crystal	symmetry	case	functional	remark	result	lab value
Pb2AlTaO6	Fm-3m	-	DFT (PBEsol)	-	theoretical density 9.938 g/cm^3; mean distance to the closest neighbouring atom 2.100 Å; cell length a 7.830 Å; mean bond length between the Pb site and its 12 nearest neighbours 2.769 Å	-
trigonal Li$_2$Ag$_4$O$_3$	P$\bar{3}$m1, #164	pressurized to 2 GPa	DFT (PBEsol)	-	change in cell volume -2.697 %	-
orthorhombic Mg$_2$Cd$_2$S$_3$Se	Cmmm, #65	(010) biaxial strain, ε = +1%	DFT (PBE)	-	strain energy per atom 1.424 meV per atom; direction-averaged in-plane stress σ$_{ip}$ (positive for tension) 1.244 GPa	-
rhombohedral InGaPAs	R3m, #160	(0001) biaxial strain, ε = +1.2%	PET-MAD-S 1.6 (machine-learned potential)	-	lowest zone-centre optic mode frequency (negative when imaginary) 60.91 cm⁻¹	-
monoclinic SnGeS$_2$Se$_2$	Pm, #6	uniaxial strain ε = +1.6% along [001]	PBE+D3(BJ)	-	distance from Se to its farthest first-shell neighbor 2.695 Å; mean strain normal to the load axis -0.499 %	-
hexagonal Ti$_3$Mn$_3$Sn$_2$	P$\bar{6}$m2, #187	uniaxial strain ε = -0.5% along [0001]	DFT (PBE)	doubtful	mean strain normal to the load axis 0.125 %	-
rhombohedral Ge$_2$Hf$_3$C$_3$Sn$_2$	R3m, #160	-	DFT-LDA	-	E$_f$ 0.18 eV atom⁻¹	-
monoclinic VW$_2$Ge$_3$Si$_3$	Cm, #8	(001) biaxial strain, ε = -1.5%	DFT (PBEsol)	-	atomic volume 13.6 Å³/atom	-
orthorhombic AgCu$_2$Sn	Amm2, #38	(100) biaxial strain, ε = +0.75%	DFT (PBEsol)	doubtful	direction-averaged in-plane stress σ$_{ip}$ (positive for tension) 0.818 GPa	-
rhombohedral YLuO$_3$	R3c, #161	uniaxial strain ε = -1.5% along [11$\bar{2}$0]	PBE0	-	calculated bandgap energy 6.80 eV	-
rhombohedral ScVC$_2$	R$\bar{3}$m, #166	(0001) biaxial strain, ε = +0.75%	DFT (PBE)	-	DOS within ~0.2 eV of E$_F$ 0.223 states/eV per atom; mean carrier speed at the Fermi energy 3.950 10⁵ m/s; strain energy per atom 1.298 meV per atom; direction-averaged in-plane stress σ$_{ip}$ (positive for tension) 3.245 GPa	-
2H-WSe2	P63/mmc	+3% uniaxial strain along [11-20]	DFT-LDA	-	atomic volume 19.9 Å³/atom	unstrained WSe2 (P63/mmc): volume = 20.15 Å³/atom (diffraction)
Ge4SSeTe2	-	sheet	HSE06 hybrid DFT	doubtful	ionisation energy 4.75 eV	-
WC-type niobium(III) nitride	-	(10$\bar{1}$0) biaxial strain, ε = -2.4%	r2SCAN meta-GGA	-	atomic volume 10.5 Å³/atom	unstrained NbN (P-6m2): volume = 10.44 Å³/atom (diffraction)
orthorhombic La$_2$ScAl$_3$O$_9$	Cmmm, #65	pressurized to 8 GPa	DFT (PBE)	-	calculated direct band gap 2.543 eV	-
orthorhombic InAl$_2$	Immm, #71	-	PET-MAD-S 1.6 (machine-learned potential)	-	bulk modulus B$_0$ 62 GPa	-
cubic dimagnesium plumbide (Mg$_2$Pb)	Fm$\bar{3}$m, #225	-	vdW-DF-cx	-	bulk modulus B$_0$ 42 GPa	bulk modulus = 38.6 GPa (Voigt average from measured stiffnesses)
RuBN2	P-6m2	-	DFT (PBE)	doubtful: it includes the strain energy of another functional's geometry	E$_f$ 0.72 eV atom⁻¹	-
gamma-copper monobromide	-	-	r2SCAN meta-GGA	-	atomic volume 22.9 Å³/atom	volume = 23.03 Å³/atom (diffraction)
cubic ordered Hg$_{0.5}$Cd$_{0.5}$Te	F$\bar{4}$3m, #216	-	DFT (PBE)	-	atomic volume 36.3 Å³/atom	-
trigonal TiWAlC	P$\bar{3}$m1, #164	-	WC	-	DOS within ~0.4 eV of E$_F$ 0.369 states/eV per atom	-
hexagonal MgLaTl	P$\bar{6}$2m, #189	uniaxial strain ε = +1.6% along [11$\bar{2}$0]	DFT (PBE)	doubtful	DOS within ~0.2 eV of E$_F$ 0.282 states/eV per atom	-
Sn$_3$SSe$_5$	-	sheet	LAK	-	orientationally averaged effective hole mass (harmonic average) 0.436 m₀	-
AlGaAs2	P3m1	on the lattice of AlGaP2	RPBE	-	lowest zone-centre optic mode frequency (negative when imaginary) 49.65 cm⁻¹	-